Calculated properties

1. Cu$_{4}$Ag$_{2}$Al$_{9}$ (space group #2): PET-MAD-S 1.6 (machine-learned potential) cell volume per atom 14.7 A^3/atom
2. SrY$_{2}$S$_{3}$ (space group #71): r²SCAN cell volume per atom 22.8 A^3/atom
3. ordered ScAl$_{0.5}$In$_{0.5}$S$_{3}$ (space group #8): rev-vdW-DF2 cell volume per atom 21.1 A^3/atom
4. CoRhCl6 (space group R-3), at 3 GPa: PBEsol (remark: doubtful) cell volume per atom 17.3 A^3/atom
5. CdAlSbSe (space group #160): PBEsol+U cell volume per atom 28.4 A^3/atom
6. RuNi$_{3}$Co$_{2}$ (space group #156): PET-OMat-S (machine-learned potential) cell volume per atom 11.5 A^3/atom
7. ordered KInAs$_{0.75}$P$_{0.25}$ (space group #1): HSE06 cell volume per atom 30.8 A^3/atom
8. C$_{5}$BCl$_{2}$MnO$_{5}$ (space group #43), 2 GPa: r²SCAN+D3(BJ) cell volume per atom 14.7 A^3/atom; vs measured: C5BCl2MnO5 (Fdd2) at ambient pressure: volume = 17.30 Å³/atom (173 K, diffraction)